* magnesium fluoride (MgF2) (space group Pbcn): CHGNet 0.3.0 (machine-learned potential) atomic volume 11 Å³ per atom; vs experiment: MgF2 (P42/mnm): volume 10.87 Å³/atom (diffraction)
* Ba4MgZnAs4 (space group I222): PET-OMat-S (machine-learned potential) min. optical phonon freq. at Γ (imag. as negative) 55.03 cm-1
* Mg14AlBi (space group P-6m2): DFT (PBE) atomic volume 23 Å³ per atom
* B2AlP2As (space group P3m1): DFT (PBE) min. optical phonon freq. at Γ (imag. as negative) 102.5 cm-1
* tetragonal potassium niobate, +2.4% axial strain in the [100] direction: GW (G0W0@LDA) computed lowest direct band-gap energy E_dir 3.580 eV
* MoTe2, sheet: MS2 workfunction 4.6 eV
* NbRu2IrO8 (space group Imm2), 10 GPa: optB88-vdW density of electronic states g(E) within roughly 0.4 eV on either side of the Fermi level 0.457 states/eV per atom
* InAlPSb (space group Pmm2): DFT (PBE) computed lowest direct band-gap energy E_dir 0.163 eV
* Li2CrTe2 (space group P-4m2): DFT (PBEsol) density of electronic states g(E) within roughly 0.2 eV on either side of the Fermi level 0.394 states/eV per atom, spin polarization ratio near the Fermi energy 100 %, largest on-site spin moment 4.214 μB
* LiFeNbO4 (space group Imma), +2.4% uniaxial strain along [100], other dimensions held: DFT-LDA net magnetic moment μ 0.6 Bohr magnetons per atom
* lithium tantalate (LiTaO3) (space group P4/mbm): BLYP average electron effective mass 0.45 m0
* PbRuO3 (space group Pm-3m), 2.5 GPa: DFT (PBE) cell parameter a 3.964 angstrom, crystallographic density D_x 9.499 g/cm3, nearest-neighbor distance averaged over all atoms 2.146 angstrom, min. Ru–1NN distance 1.982 angstrom, longest Ru–X distance (X = first-shell neighbor) 1.982 angstrom, ΔV/V -1.502 %
* Al5P2As3 (space group R3m), biaxially strained by -1% in the (0001) plane: DFT (r2SCAN) computed lowest direct band-gap energy E_dir 2.694 eV
* CdZnSe2 (space group R3m), biaxially strained by +3% in the (0001) plane: PW91 strain energy per atom 12.70 meV atom⁻¹, ⟨σ_∥⟩ (tension positive) 2.499 GPa
* Sn3SSe5 (space group P3m1), -4.5% axial strain in the [0001] direction: PET-OMat-S+D3(BJ) (machine-learned potential) atomic volume 24 Å³ per atom
* LaZnPO (space group P4/nmm): SevenNet-0+D3(BJ) (machine-learned potential) arithmetic mean of the Voigt and Reuss shear moduli 37.89 GPa, aggregate Young's modulus Y (VRH) 98.12 GPa, elastic constant C11 142.2 GPa, elastic constant C12 65.54 GPa, elastic constant C13 54.39 GPa, elastic constant C33 99.27 GPa
* TaSi4C5 (space group Imm2): PET-MAD-S 1.6 (machine-learned potential) atomic volume 11 Å³ per atom
* MoFe2B4 (space group Immm), +1.5% axial strain in the [001] direction: MACE-MPA-0 (machine-learned potential) atomic volume 8 Å³ per atom; vs experiment: unstrained MoFe2B4 (Immm): volume 8.47 Å³/atom (diffraction)
* Mn2SeTe (space group P3m1): DFT (PBE) (remark: not the ground state) crystallographic density D_x 4.508 g/cm3, nearest-neighbor distance averaged over all atoms 2.612 angstrom, cell parameter a 4.352 angstrom, cell length c 7.107 angstrom, average Mn-site bond length (4 nearest neighbors) 2.669 angstrom
* Sr2ZrSnO6 (space group Pmm2): DFT (PBEsol) (remark: doubtful) m_h* (harmonic average over directions) 1.346 m0
* AgNi4In (space group P-6m2): MACE-MPA-0 (machine-learned potential) (remark: without LO-TO splitting) top zone-centre optical mode 230 cm-1
* MgZnO2 (space group R-3m), biaxially strained by +1.5% in the (0001) plane: DFT (PBEsol) atomic volume 10 Å³ per atom
* LaYNb2O8 (space group C2): MACE-MPA-0 (machine-learned potential) ΔE_f -3.3 eV atom⁻¹
* InGaSe2, atomically thin sheet, uniaxial Δa/a_0 = +3.2% at fixed transverse dimensions, with a the shortest lattice vector: HSE06@PBE computed lowest direct band-gap energy E_dir 2.288 eV
* Zn2SSe (space group Ima2): PET-OMAD-S (machine-learned potential) ΔE_f -0.7 eV atom⁻¹
* antiperovskite La3InN (space group Pm-3m), biaxially strained by -3% in the (001) plane: MACE-MPA-0 (machine-learned potential) min. optical phonon freq. at Γ (imag. as negative) 33.97 cm-1
* In2ScAlN4 (space group Cm), in the In2GaAlN4 lattice: PBE0 computed lowest direct band-gap energy E_dir 2.958 eV
* ScIn2BN4 (space group Pm): hybrid DFT (HSE06) computed band-gap energy 1.8 eV
* simple cubic antimony: WC (remark: doubtful) density of electronic states g(E) within roughly 0.2 eV on either side of the Fermi level 0.498 states/eV per atom
* GeSi8C3 (space group Cm), +1% axial strain in the [001] direction: DFT (PBE) density of electronic states g(E) within roughly 0.4 eV on either side of the Fermi level 0.130 states/eV per atom
* FeNiGe2 (space group Pmc21): DFT (PBEsol) net magnetic moment μ 0.3 Bohr magnetons per atom
* hafnium titanate (HfTiO4) (space group Pc): DFT (PBE) computed band-gap energy 3.0 eV; vs experiment: HfTiO4 (orthorhombic, Pbcn): optical gap 3.42 eV (film, annealed, indirect allowed transition, XPS Hf:Ti 0.38:0.62, optical absorption)